Computed values

Task: estimate the PET-MAD-S 1.6 (machine-learned potential) result for BaMgGa2Al in I-4m2.
Answer: incompressibility 45 GPa

Q: What does PET-OMAD-S (machine-learned potential) give for CaBaSe2 in P4/mmm?
A: The transverse elastic wave velocity in the polycrystal is 2.374 km s⁻¹ and the Debye temperature ΘD from the average sound velocity is 250.2 K.

Q: What does PBEsol give for TlLuSSe in P-6m2?
A: The incompressibility is 50 GPa.

Q: What does HSE06 give for Fe3PtPd2 in Cmmm (remark: doubtful: it relaxed to a cell whose proportions differ from the given one's by over 8%)?
A: The net spin moment is 1.8 μB per atom.

Q: What does LDA give for Ge3S2Se4 in P3m1?
A: The near-Fermi-level density of states (DOS, window half-width ≈ 0.2 eV) is 0.237 states/eV per atom.

Q: What does LAK give for Pt4Ni3Al in I4/mmm?
A: The near-Fermi-level density of states (DOS, window half-width ≈ 0.4 eV) is 0.678 states/eV per atom, the spin polarization near EF is -57.36 % and the largest local magnetic moment (spin contribution) is 1.064 μ_B.

Q: What does r2SCAN give for BiAgLi2F6 in R3?
A: The theoretical density is 6.241 g cm⁻³, the ⟨dNN⟩ is 2.033 Å, the lattice parameter a is 5.519 Å, the c is 13.46 Å and the average distance from the F site to its 4 nearest neighbors is 2.202 Å.

Task: estimate the HSE06 result for Mg2Zn3Te5 in I-4m2.
Answer: calculated lowest direct bandgap 2.474 eV

Q: What does PBEsol give for SnBaN2 in I-42d (remark: without LO-TO splitting)?
A: The highest optical phonon frequency at Γ is 661 cm^-1.

Task: estimate the r2SCAN result for Co2CuScC in P4/mmm (remark: doubtful: the cells may be in different spin or electronic states, so their differences needn't come from the stated change).
Answer: cell volume per atom 11 Å3/atom

Q: What does SevenNet-l3i5 (machine-learned potential) give for Cd2Rb2OSe2 in C2/m?
A: The cell volume per atom is 29 Å3/atom.

Q: What does HSEsol give for RhAs2 in P21/c?
A: The calculated lowest direct bandgap is 0.767 eV.
Measurements on RhAs2 (P21/c) find an optical gap of 1.15 eV (300 K, direct).

Task: estimate the MACE-MPA-0 (machine-learned potential) result for Cd8PdNi3 in Pm-3m.
Answer: cell volume per atom 21 Å3/atom

Q: What does r2SCAN0 give for ThLi2Rb2O4 in C2/m?
A: The cell volume per atom is 17 Å3/atom.

Task: estimate the r2SCAN result for AlAgMg2Te4 in I-42m.
Answer: ε(0) 8

Task: estimate the PET-OMat-S (machine-learned potential) result for ZnHg2MgTe4 in P-4m2 (at the lattice parameters of CdHg2ZnTe4) (remark: without LO-TO splitting).
Answer: highest optical phonon frequency at Γ 254 cm^-1

Task: estimate the PET-OMat-S (machine-learned potential) result for SnPbSTe in P2/m.
Answer: incompressibility 47 GPa

Task: estimate the r2SCAN result for Al3In3N2Sb4 in P3m1.
Answer: theoretical density 5.164 g cm⁻³, ⟨dNN⟩ 2.395 Å, lattice parameter a 4.107 Å, c 20.70 Å and average distance from the N site to its 4 nearest neighbors 2.311 Å

Q: What does HSE06 give for Sn2Mo6O in P-3m1?
A: The near-Fermi-level density of states (DOS, window half-width ≈ 0.2 eV) is 0.447 states/eV per atom.

Task: estimate the r2SCAN+rVV10 result for CdZn3Ir2Sr2 in Pm.
Answer: cell volume per atom 23 Å3/atom

Task: estimate the SCAN+rVV10 result for Ga3As2Sb in P3m1.
Answer: enthalpy of formation -0.2 eV atom⁻¹

Task: estimate the r2SCAN result for BiAgCs2Cl6 double perovskite (ε_biax = -0.8% in the (001) plane) (remark: without LO-TO splitting).
Answer: highest optical phonon frequency at Γ 280 cm^-1
In the lab, unstrained BiAgCs2Cl6 (Fm-3m) shows a highest zone-centre phonon of 280 cm⁻¹ (single crystal, Raman spectroscopy at 532 nm).

Task: estimate the LDA result for δ-Sb2Te.
Answer: min. optical phonon freq. at Γ (imag. as negative) 35.18 cm^-1

Q: What does HSE12s+SOC give for In4CuNi in P4/mmm?
A: The cell volume per atom is 20 Å3/atom.

Task: estimate the PBEsol+SOC result for ZrNbCN in R3m.
Answer: near-Fermi-level density of states (DOS, window half-width ≈ 0.2 eV) 0.337 states/eV per atom and Fermi velocity averaged over the Fermi surface 6.546 10⁵ m/s

Task: estimate the BEEF-vdW result for K3BAsP in Cc.
Answer: enthalpy of formation -0.4 eV atom⁻¹

Q: What does PBEsol give for AuAg5 in P-62m?
A: The cell volume per atom is 17 Å3/atom.

Task: estimate the PBEsol result for gamma-Ge3N4 in Fd-3m (+2% strain along [001], no Poisson relaxation) (remark: doubtful: two programs disagree under PBEsol).
Answer: total energy per atom referenced to zero strain 4.521 meV atom⁻¹

Task: estimate the HSE06 result for LiBGeO4 in I-4 (at the lattice parameters of LiBSiO4).
Answer: calculated band gap Eg 7.1 eV

Q: What does HSE06 give for Sr2ScTaO6 in R-3?
A: The calculated band gap Eg is 5.1 eV.

Task: estimate the MACE-MPA-0+D3(BJ) (machine-learned potential) result for RbKPtH2 in R3m.
Answer: C44 5.27 GPa, Poisson's ratio (Voigt–Reuss–Hill average) 0.379, vL (polycrystal) 2.532 km s⁻¹, transverse elastic wave velocity in the polycrystal 1.119 km s⁻¹ and Debye temperature ΘD from the average sound velocity 128.2 K

Q: What does GW (G0W0@PBEsol) give for beta-cristobalite SiO2 in I-42d ([110]–[001] shear strain: +4.5%)?
A: The calculated lowest direct bandgap is 8.762 eV.
Experiment gives unstrained SiO2 (P42/mnm) an optical gap of 8.75 eV (single crystal, 290 K, optical absorption threshold).